Calculated properties

According to PBE, potassium iron chloride (K3Fe2Cl7) [I4/mmm, tetragonal] has a formation energy from the elements of -1.35 eV atom⁻¹.
According to PET-OMAD-S (machine-learned potential), ZrSi5N8 [I-4, tetragonal] (biaxially strained by +1.5% in the (001) plane) has a cell volume per atom of 10.6 Å^3/atom.
According to PBE, intermetallic NiCu2 [Fm-3m, cubic] has a lowest q = 0 optical phonon frequency ν_opt (minus sign if imaginary) of 176.5 cm-1.
According to PBEsol, CaMgOS [Pm] (Pm order with 67% unlike pairs) (remark: doubtful: the cells may differ in a second way, such as a distortion that only some of them made, so their differences needn't come from the stated change) has a cell volume per atom of 17.2 Å^3/atom.
At the PET-OMat-S (machine-learned potential) level, Ni6GeSi5 [Pmm2, orthorhombic] (remark: doubtful: it relaxed to a cell whose proportions differ from the given one's by over 8%) shows a polycrystalline shear modulus in the Voigt-Reuss-Hill approximation of 52.05 GPa and a Hill Young's modulus EH of 141.5 GPa.
According to PBE+D3(BJ), tungsten tin sulfide (WSnS4) [P-6m2, hexagonal] (biaxially strained by -1.2% in the (0001) plane) has a lattice parameter a of 3.321 Å, a unit cell dimension c of 12.02 Å, a mass density of 6.230 g/cm3, a mean nearest-neighbour distance of 2.488 Å, a minimum first-shell coordination distance d_min of S of 2.446 Å and a largest S–ligand distance in the first coordination shell of 2.531 Å.
At the PBEsol level, Pb3HfZrO7 [I4mm] shows a cell volume per atom of 15.0 Å^3/atom.
According to PET-OMat-S (machine-learned potential), intermetallic TaNbV [Imma, orthorhombic] (biaxially strained by -1.5% in the (001) plane) has an energy relative to the unstrained structure of 4.695 meV atom⁻¹ and a mean in-plane stress σ∥ (positive = tensile) of -2.979 GPa.
According to WC, tantalum nitride (Ta5N6) [P63/mcm, hexagonal] (remark: doubtful) has a density of states within about 0.4 eV of the Fermi energy of 0.280 states/eV per atom.
At the PBE level, rhenium molybdenum oxide (ReMoO6) [P21/m, monoclinic] shows a mass density of 5.670 g/cm3, a mean nearest-neighbour distance of 1.846 Å, a lattice parameter a of 6.601 Å, a b-axis lattice constant of 5.364 Å, a unit cell dimension c of 6.602 Å and a β (conventional cell) of 108.7 degrees.
According to PBEsol, beta-GaSe [P63/mmc] has a calculated minimum vertical band gap of 0.873 eV. Experiment gives it a smallest direct gap of 1.97 eV (powder, diffuse reflectance).
According to SevenNet-l3i5 (machine-learned potential), SrHg2Si2 [Imm2] (+2.4% biaxial strain in the (001) plane) has a cell volume per atom of 23.9 Å^3/atom.